{"formula": "α-MnS", "xc": "r2SCAN", "remark": "not the ground state", "compression modulus [GPa]": 77, "experiment": "bulk modulus = 72 GPa (alabandite, powder, isothermal, static compression)"}
{"formula": "hexagonal PtSi", "sg": "P6₃/mmc", "xc": "PBE", "formation energy from the elements [eV atom⁻¹]": -0.6, "experiment": "PtSi (Pnma): formation enthalpy = -120 kJ/mol (298.15 K)"}
{"formula": "monoclinic ordered ZnS₀.₇₅Se₀.₂₅", "sg": "Pm", "xc": "r2SCAN", "lowest zone-centre optic mode frequency (negative when imaginary) [1/cm]": 59.03, "mean electronic dielectric constant ε∞": 5.616, "orientationally averaged refractive index in the long-wavelength limit": 2.370}
{"formula": "trigonal ordered Mg₀.₅Zn₀.₅O", "sg": "P3m1", "case": "biaxial ε∥ = +2%, (0001) plane", "xc": "PET-OMAD-S (machine-learned potential)", "cell volume per atom [Å³/atom]": 12}